At the PBE level, cubic InP (F-43m) (-2% biaxial strain parallel to (001)) shows a volume of 26.0 Å³ per atom. As measured, unstrained InP (F-43m) has a volume of 25.41 Å³/atom (diffraction). At the PET-OMat-S (machine-learned potential) level, InBNP (P3m1) shows a bulk modulus of 122 GPa. According to HSE06, tetragonal Ruddlesden-Popper Sr3Hf2O7 has a computed band gap of 5.27 eV. According to r2SCAN, monoclinic ScAlGa2O6 (Cm) has a mean distance from the Sc site to its 4 nearest neighbours of 2.005 Å.